{"formula": "FePtNi₆", "sg": "Pmm2, #25", "case": "+1.5% biaxial strain in the (001) plane", "xc": "PBEsol", "lattice constant a [Å]": 4.139, "lattice constant b [Å]": 5.109, "lattice constant c [Å]": 4.288, "density [g/cm³]": 11.04, "mean distance to the nearest neighbour [Å]": 2.472, "shortest distance from Fe to its first shell of neighbours [Å]": 2.466}
{"formula": "ordered Hf₀.₇₅Zr₀.₂₅S₁.₇₅Se₀.₂₅", "sg": "Cm, #8", "case": "-2.4% uniaxial strain along [010]", "xc": "PBE+D3(BJ)", "lattice constant a [Å]": 24.16, "lattice constant b [Å]": 3.534, "lattice constant c [Å]": 6.296, "density [g/cm³]": 5.963, "mean distance to the nearest neighbour [Å]": 2.538, "shortest distance from Zr to its first shell of neighbours [Å]": 2.530}
{"formula": "ScGaAlInO₆", "sg": "R3, #146", "xc": "PBE", "lattice constant a [Å]": 5.170, "lattice constant c [Å]": 15.37, "density [g/cm³]": 4.937, "mean distance to the nearest neighbour [Å]": 1.988}
{"formula": "Tl₅Bi₃", "sg": "I4/mcm, #140", "xc": "LDA", "lattice constant a [Å]": 8.193, "lattice constant c [Å]": 13.89, "density [g/cm³]": 11.75, "mean distance to the nearest neighbour [Å]": 3.238, "shortest distance from Tl to its first shell of neighbours [Å]": 3.174, "longest distance from Tl to its first shell of neighbours [Å]": 3.866}
{"formula": "ordered In₀.₅Al₀.₅P₀.₅As₀.₅", "sg": "R3m, #160", "case": "-2% biaxial strain in the (0001) plane", "xc": "PBEsol", "lattice constant a [Å]": 3.993, "lattice constant c [Å]": 20.34, "density [g/cm³]": 4.394, "mean distance to the nearest neighbour [Å]": 2.452, "shortest distance from In to its first shell of neighbours [Å]": 2.542, "longest distance from In to its first shell of neighbours [Å]": 2.547}
{"formula": "RbAuO₂", "sg": "Cmcm, #63", "xc": "PBEsol", "lattice constant a [Å]": 4.726, "lattice constant b [Å]": 12.09, "lattice constant c [Å]": 6.030, "density [g/cm³]": 6.060, "mean distance to the nearest neighbour [Å]": 2.201, "shortest distance from Rb to its first shell of neighbours [Å]": 2.786, "lab value": "a = 4.56, b = 12.3, c = 5.96 Å (diffraction, on the paper's own axes), density = 6.2 g/cm³ (KCuO2 type, X-ray diffraction)"}
{"formula": "CuInO₂", "sg": "P3m1, #156", "xc": "PBEsol", "lattice constant a [Å]": 3.434, "lattice constant c [Å]": 5.342, "density [g/cm³]": 6.403, "mean distance to the nearest neighbour [Å]": 2.059, "shortest distance from O to its first shell of neighbours [Å]": 2.005, "longest distance from O to its first shell of neighbours [Å]": 2.186}
{"formula": "niggliite (PtSn)", "case": "-2% uniaxial strain along [1-100]", "xc": "PBEsol", "lattice constant a [Å]": 4.078, "lattice constant c [Å]": 5.448, "density [g/cm³]": 13.06, "mean distance to the nearest neighbour [Å]": 2.729, "shortest distance from Sn to its first shell of neighbours [Å]": 2.735, "longest distance from Sn to its first shell of neighbours [Å]": 2.740, "lab value": "unstrained PtSn (NiAs type, P63/mmc): a = 4.104, c = 5.436 Å (298 K); unstrained PtSn (niggliite, nickeline group, P63/mmc): density = 13.18 g/cm³"}
{"formula": "Ba₂LiScO₄", "sg": "P4/mmm, #123", "case": "+1% biaxial strain in the (001) plane", "xc": "PBEsol", "lattice constant a [Å]": 4.150, "lattice constant c [Å]": 7.965, "density [g/cm³]": 4.728, "mean distance to the nearest neighbour [Å]": 2.129, "shortest distance from O to its first shell of neighbours [Å]": 1.770, "longest distance from O to its first shell of neighbours [Å]": 2.075}
{"formula": "ordered GaP₀.₅Sb₀.₅", "sg": "R3m, #160", "xc": "r2SCAN", "lattice constant a [Å]": 4.099, "lattice constant c [Å]": 20.16, "density [g/cm³]": 4.963, "mean distance to the nearest neighbour [Å]": 2.438}
{"formula": "MnRh₆Co", "sg": "P-6m2, #187", "case": "-1.2% uniaxial strain along [1-100]", "xc": "PBE", "lattice constant a [Å]": 5.359, "lattice constant c [Å]": 4.318, "density [g/cm³]": 11.22, "mean distance to the nearest neighbour [Å]": 2.647, "shortest distance from Mn to its first shell of neighbours [Å]": 2.652, "longest distance from Mn to its first shell of neighbours [Å]": 2.711}
{"formula": "SnSSe", "sg": "Cm", "case": "+1.6% biaxial strain in the (001) plane", "xc": "PBE+D3(BJ)", "lattice constant a [Å]": 13.21, "lattice constant b [Å]": 7.626, "lattice constant c [Å]": 5.817, "density [g/cm³]": 5.209, "mean distance to the nearest neighbour [Å]": 2.653, "shortest distance from S to its first shell of neighbours [Å]": 2.610}
{"formula": "ordered Ga₀.₂Al₀.₈P₀.₄Sb₀.₆", "sg": "R3m, #160", "xc": "PBEsol", "lattice constant a [Å]": 4.154, "lattice constant c [Å]": 51.01, "density [g/cm³]": 3.953, "mean distance to the nearest neighbour [Å]": 2.497, "shortest distance from P to its first shell of neighbours [Å]": 2.374, "longest distance from P to its first shell of neighbours [Å]": 2.488}
{"formula": "W₂As₃", "sg": "C2/m, #12", "case": "-0.8% uniaxial strain along [100]", "xc": "PBE", "lattice constant a [Å]": 13.38, "lattice constant b [Å]": 3.323, "lattice constant c [Å]": 9.648, "density [g/cm³]": 11.12, "mean distance to the nearest neighbour [Å]": 2.540, "shortest distance from W to its first shell of neighbours [Å]": 2.541, "lab value": "W2As3 (C2/m): a = 13.322, b = 3.277, c = 9.593 Å (295 K, powder XRD, on the paper's own axes)"}
{"formula": "SnPbSeTe", "sg": "R3m, #160", "xc": "rev-vdW-DF2", "lattice constant a [Å]": 4.434, "lattice constant c [Å]": 21.71, "density [g/cm³]": 7.178, "mean distance to the nearest neighbour [Å]": 3.086, "shortest distance from Sn to its first shell of neighbours [Å]": 3.032, "longest distance from Sn to its first shell of neighbours [Å]": 3.177}
{"formula": "SnPbZrNbO₆", "sg": "Imm2, #44", "xc": "r2SCAN", "lattice constant a [Å]": 5.791, "lattice constant b [Å]": 5.817, "lattice constant c [Å]": 8.396, "density [g/cm³]": 7.117, "mean distance to the nearest neighbour [Å]": 2.078, "shortest distance from Sn to its first shell of neighbours [Å]": 2.380}
{"formula": "β-Li₃N", "xc": "PBEsol", "lattice constant a [Å]": 3.524, "lattice constant c [Å]": 6.270, "density [g/cm³]": 1.716, "mean distance to the nearest neighbour [Å]": 2.042, "lab value": "a = 3.552, c = 6.31 Å (experimental value quoted from Beister et al. 1988); Li3N (phase not stated): density = 1.27 g/cm³ (hexagonal)"}
{"formula": "HfPtSe₄", "sg": "P2/m, #10", "case": "+1.5% uniaxial strain along [001]", "xc": "PBE+D3(BJ)", "lattice constant a [Å]": 5.847, "lattice constant b [Å]": 3.734, "lattice constant c [Å]": 6.202, "density [g/cm³]": 8.458, "mean distance to the nearest neighbour [Å]": 2.577, "shortest distance from Pt to its first shell of neighbours [Å]": 2.544}
{"formula": "CoNiSi₄", "sg": "P4/nmm, #129", "xc": "PBEsol", "lattice constant a [Å]": 3.773, "lattice constant c [Å]": 10.74, "density [g/cm³]": 4.993, "mean distance to the nearest neighbour [Å]": 2.297, "shortest distance from Ni to its first shell of neighbours [Å]": 2.307, "longest distance from Ni to its first shell of neighbours [Å]": 2.349}
{"formula": "K₂Mn₃Ge₅O₁₄", "sg": "P-1, #2", "xc": "PBE+U", "lattice constant a [Å]": 6.266, "lattice constant b [Å]": 7.243, "lattice constant c [Å]": 8.089}
{"formula": "ordered Ge₀.₂₅Si₀.₇₅O₂", "sg": "Pmmm, #47", "case": "-0.5% uniaxial strain along [001]", "xc": "PBEsol", "lattice constant a [Å]": 2.738, "lattice constant b [Å]": 6.001, "lattice constant c [Å]": 6.002, "density [g/cm³]": 4.797, "mean distance to the nearest neighbour [Å]": 1.786, "shortest distance from Ge to its first shell of neighbours [Å]": 1.839}
{"formula": "ordered Cd₀.₂Hg₀.₂Zn₀.₆Se", "sg": "Imm2, #44", "xc": "PBE", "lattice constant a [Å]": 4.172, "lattice constant b [Å]": 4.172, "lattice constant c [Å]": 29.92, "density [g/cm³]": 5.764, "mean distance to the nearest neighbour [Å]": 2.533}
{"formula": "wurtzite AlAs", "sg": "P6₃mc, #186", "xc": "PBEsol", "lattice constant a [Å]": 4.009, "lattice constant c [Å]": 6.588, "density [g/cm³]": 3.691, "mean distance to the nearest neighbour [Å]": 2.458, "lab value": "AlAs (F-43m): density = 3.7 g/cm³"}
{"formula": "SmCo4Ni5Ge4", "sg": "I4/mcm", "xc": "PBE", "lattice constant a [Å]": 7.924, "lattice constant c [Å]": 11.80}
{"formula": "WGeSi", "sg": "I4mm, #107", "xc": "PBE", "lattice constant a [Å]": 3.286, "lattice constant c [Å]": 8.081, "density [g/cm³]": 10.83, "mean distance to the nearest neighbour [Å]": 2.648, "shortest distance from Ge to its first shell of neighbours [Å]": 2.646, "longest distance from Ge to its first shell of neighbours [Å]": 2.710}
{"formula": "PdNi", "sg": "R-3m, #166", "xc": "PBE", "lattice constant a [Å]": 2.699, "lattice constant c [Å]": 12.71, "density [g/cm³]": 10.26, "mean distance to the nearest neighbour [Å]": 2.629, "shortest distance from Pd to its first shell of neighbours [Å]": 2.629, "longest distance from Pd to its first shell of neighbours [Å]": 2.699}
{"formula": "ScSn2BiO6", "sg": "Imm2", "case": "-4.5% biaxial strain in the (001) plane", "xc": "PBE", "lattice constant a [Å]": 5.714, "lattice constant b [Å]": 7.898, "lattice constant c [Å]": 6.884, "density [g/cm³]": 6.279, "mean distance to the nearest neighbour [Å]": 2.062, "shortest distance from O to its first shell of neighbours [Å]": 1.942}
{"formula": "MgMo4Al", "sg": "C2/m", "case": "+1.2% biaxial strain in the (001) plane", "xc": "r2SCAN", "lattice constant a [Å]": 9.803, "lattice constant b [Å]": 3.296, "lattice constant c [Å]": 6.474, "density [g/cm³]": 7.363, "mean distance to the nearest neighbour [Å]": 2.681, "shortest distance from Mg to its first shell of neighbours [Å]": 2.864}
{"formula": "Ga₃PO₇", "sg": "R3m, #160", "xc": "PBE", "lattice constant a [Å]": 8.018, "lattice constant c [Å]": 6.822, "density [g/cm³]": 4.618, "mean distance to the nearest neighbour [Å]": 1.733, "shortest distance from O to its first shell of neighbours [Å]": 1.529, "longest distance from O to its first shell of neighbours [Å]": 1.918, "lab value": "a = 7.897, c = 6.757 Å (293 K, diffraction), density = 4.843 g/cm³ (trigonal, calculated from X-ray cell)"}
{"formula": "HfCl4", "sg": "P2/c", "xc": "PBE+D3(BJ)", "lattice constant a [Å]": 6.310, "lattice constant b [Å]": 7.386, "lattice constant c [Å]": 6.176, "density [g/cm³]": 3.900, "mean distance to the nearest neighbour [Å]": 2.376, "β of the conventional cell [°]": 108.6, "lab value": "a = 6.327, b = 7.377, c = 6.2 Å (diffraction, on the paper's own axes), density = 3.9 g/cm³"}
{"formula": "ordered Ta₀.₇₅Nb₀.₂₅N", "sg": "Pmm2, #25", "xc": "PBE", "lattice constant a [Å]": 2.952, "lattice constant b [Å]": 5.787, "lattice constant c [Å]": 5.113, "density [g/cm³]": 13.15, "mean distance to the nearest neighbour [Å]": 2.232}
{"formula": "Ca2RuO4", "sg": "Cmce", "case": "-2% biaxial strain in the (001) plane", "xc": "r2SCAN", "lattice constant a [Å]": 12.27, "lattice constant b [Å]": 5.182, "lattice constant c [Å]": 5.419, "density [g/cm³]": 4.730, "mean distance to the nearest neighbour [Å]": 2.047, "shortest distance from O to its first shell of neighbours [Å]": 1.932}